{"compound": "orthorhombic CN2NbTa2", "space_group": "Imm2, orthorhombic", "system": "-2% biaxial strain in the (001) plane", "method": "GGA-PBE", "distance from carbon to the furthest atom in its first coordination sphere [Å]": 2.167, "strain perpendicular to the (001) plane [%]": 1.486}
{"compound": "Ga8Se7S", "space_group": "P3m1", "system": "-1.2% biaxial strain in the (0001) plane", "method": "HSE06@PBE", "computed smallest direct gap [eV]": 1.848}
{"compound": "tetragonal sodium lanthanum titanate", "space_group": "P4/mmm, tetragonal", "method": "GGA-PBE", "second-order elastic constant C33 [GPa]": 310.0, "second-order elastic constant C44 [GPa]": 81.08, "isotropic Poisson ratio (VRH)": 0.278, "longitudinal wave speed cL in a polycrystal [km/s]": 7.812, "speed of sound (shear waves, polycrystal) [km/s]": 4.332, "ΘD (elastic) [K]": 628.8}
{"compound": "Cd2SSe", "space_group": "P3m1", "system": "-1.5% biaxial strain in the (0001) plane", "method": "Stillinger-Weber (force field)", "E(ε) − E(0) [meV/atom]": 4.755, "average in-plane stress (σxx + σyy)/2 (tensile > 0) [GPa]": -1.972}
{"compound": "alpha-germanium monotelluride", "method": "PW91", "second-order elastic constant C13 [GPa]": 18.66, "second-order elastic constant C33 [GPa]": 37.07, "second-order elastic constant C44 [GPa]": 25.18, "isotropic Poisson ratio (VRH)": 0.212, "longitudinal wave speed cL in a polycrystal [km/s]": 3.321, "speed of sound (shear waves, polycrystal) [km/s]": 2.008, "experiment": "Poisson's ratio 0.27 (resonant ultrasound spectroscopy at room temperature), longitudinal speed of sound 3.3 km/s (polycrystal, resonant ultrasound spectroscopy), transverse speed of sound 1.74 km/s (polycrystal, 300 K, resonant ultrasound)"}
{"compound": "beta-ferrous sulphate", "method": "B3LYP", "computed band gap Eg [eV]": 3.81}
{"compound": "hexagonal TbCuIn intermetallic", "space_group": "P-62m, hexagonal", "system": "-1.5% biaxial strain in the (0001) plane", "method": "GGA-PBEsol", "strain perpendicular to the (0001) plane [%]": 1.946}
{"compound": "rock-salt scandium mononitride", "system": "+1.5% uniaxial strain along [001]", "method": "GGA-PBEsol", "remark": "without LO-TO splitting", "ω_max(Γ) [cm-1]": 315, "experiment": "ScN (Fm-3m): highest zone-centre phonon 340.7 cm⁻¹ (film, spectroscopic ellipsometry)"}
{"compound": "trigonal NiAu2InSn intermetallic", "space_group": "P3m1, trigonal", "system": "at 4.5 GPa", "method": "GGA-PBE", "average volume per atom [Å^3/atom]": 19.6}
{"compound": "cadmium tin oxide CdSn3O4", "system": "ultrathin sheet, on the lattice of PbSn3O4", "method": "GGA-PBEsol", "remark": "doubtful", "VBM depth below vacuum [eV]": 4.51}
{"compound": "YSc3Al2N6", "space_group": "Cm", "method": "rev-vdW-DF2", "computed smallest direct gap [eV]": 0.616}
{"compound": "monoclinic AsGa6Sb5", "space_group": "Cm, monoclinic", "method": "MACE-MPA-0 (machine-learned potential)", "remark": "without LO-TO splitting", "ω_max(Γ) [cm-1]": 221}
{"compound": "Cr2SeTe", "space_group": "Amm2", "system": "-2.25% biaxial strain in the (100) plane", "method": "MACE-MPA-0 (machine-learned potential)", "E(ε) − E(0) [meV/atom]": 6.543, "average in-plane stress (σxx + σyy)/2 (tensile > 0) [GPa]": -2.139}
{"compound": "rutile titania", "system": "at 3 GPa", "method": "PW91", "computed smallest direct gap [eV]": 1.837, "experiment": "TiO2 (rutile, P42/mnm) at ambient pressure: smallest direct gap 3.2 eV"}
{"compound": "RbGaO2", "space_group": "Fd-3m", "system": "+1% biaxial strain in the (001) plane", "method": "DFT-LDA", "average volume per atom [Å^3/atom]": 17.9}
{"compound": "tetragonal hafnium zirconium niobium nitride Hf2Zr2NbN5", "space_group": "I4/mmm, tetragonal", "system": "at 10 GPa", "method": "GGA-PBE", "change in cell volume [%]": -3.436}
{"compound": "MnCoPdNi", "space_group": "Pmmm", "system": "-2% biaxial strain in the (100) plane", "method": "GGA-PBE", "lattice parameter a [Å]": 3.783, "b-axis length [Å]": 3.641, "c [Å]": 3.643, "calculated density [g/cm³]": 9.234, "mean nearest-neighbor separation [Å]": 2.575, "minimum distance from Mn to its nearest neighbors [Å]": 2.575}
{"compound": "trigonal scandium gallium aluminum nitride Sc2GaAlN4", "space_group": "P3m1, trigonal", "system": "-3% biaxial strain in the (0001) plane", "method": "GGA-PBEsol", "strain perpendicular to the (0001) plane [%]": 2.946}
{"compound": "SnGeS4", "system": "sheet, +2% uniaxial strain in its plane, at right angles to a shortest lattice vector", "method": "MS2", "VBM depth below vacuum [eV]": 6.81}
{"compound": "orthorhombic palladium ruthenium platinum silicide Pd2RuPtSi8", "space_group": "Pmm2, orthorhombic", "method": "GGA-PBEsol", "density of electronic states g(E) within roughly 0.4 eV on either side of the Fermi level [states/eV per atom]": 0.233}
{"compound": "2H-SiC", "space_group": "P63mc", "system": "-1.5% uniaxial strain along [0001]", "method": "GW (G0W0@PBE)", "computed smallest direct gap [eV]": 4.840, "experiment": "unstrained SiC (cubic, F-43m): smallest direct gap 6.0 eV (300 K)"}
{"compound": "monoclinic scandium lutetium aluminum selenide ScLuAl2Se6", "space_group": "P21/c, monoclinic", "method": "GGA-PBEsol", "electron band mass [m0]": 1.31}
{"compound": "orthorhombic cobalt nickel silicide CoNiSi2", "space_group": "Pmm2, orthorhombic", "system": "+1.5% shear strain between [001] and [010]", "method": "r2SCAN meta-GGA", "net magnetization [μB/atom]": 0.11}
{"compound": "trigonal BIn3P3Sb", "space_group": "P3m1, trigonal", "method": "GGA-PBEsol", "calculated density [g/cm³]": 4.993, "mean nearest-neighbor separation [Å]": 2.428, "lattice parameter a [Å]": 4.000, "c [Å]": 13.68, "average nearest-neighbor distance at the 4-coordinate In site [Å]": 2.560}
{"compound": "orthorhombic ClCuGaP", "space_group": "Pmm2, orthorhombic", "method": "PBE+D3(BJ)", "average volume per atom [Å^3/atom]": 20.5}
{"compound": "monoclinic gallium aluminum arsenide Ga4AlAs5", "space_group": "Cm, monoclinic", "system": "+2% uniaxial strain along [010]", "method": "GGA-PBE", "electron band mass [m0]": 0.02}
{"compound": "Pb4C3Ge", "space_group": "R3m", "method": "r²SCAN+rVV10", "calculated density [g/cm³]": 9.091, "mean nearest-neighbor separation [Å]": 2.344, "lattice parameter a [Å]": 3.868, "c [Å]": 39.65, "average distance from the Pb site to its first coordination shell [Å]": 2.333}
{"compound": "monoclinic Ag3Cu3Sn2 intermetallic", "space_group": "Pm, monoclinic", "system": "+1.5% shear strain between [010] and [100]", "method": "GGA-PBEsol", "mean nearest-neighbor separation [Å]": 2.732, "minimum distance from Ag to its nearest neighbors [Å]": 2.693, "distance from silver to the furthest atom in its first coordination sphere [Å]": 3.128}
{"compound": "trigonal calcium manganese telluride CaMn3Te4", "space_group": "P-3m1, trigonal", "method": "PET-OMat-S (machine-learned potential)", "remark": "not the ground state", "lowest q = 0 optical phonon frequency ν_opt (minus sign if imaginary) [cm-1]": 50.28}
{"compound": "tetragonal titanium niobium nitride TiNbN2", "space_group": "P4/mmm, tetragonal", "system": "+0.8% biaxial strain in the (110) plane", "method": "rSCAN", "density of electronic states g(E) within roughly 0.2 eV on either side of the Fermi level [states/eV per atom]": 0.482}
{"compound": "trigonal Ga4S3Se", "space_group": "P3m1, trigonal", "method": "PBE0@PBE", "computed band gap Eg [eV]": 2.79}
{"compound": "rhombohedral Co3Cu3Sn2 intermetallic", "space_group": "R3m, rhombohedral", "method": "GGA-PBEsol", "formation energy from the elements [eV per atom]": 0.10}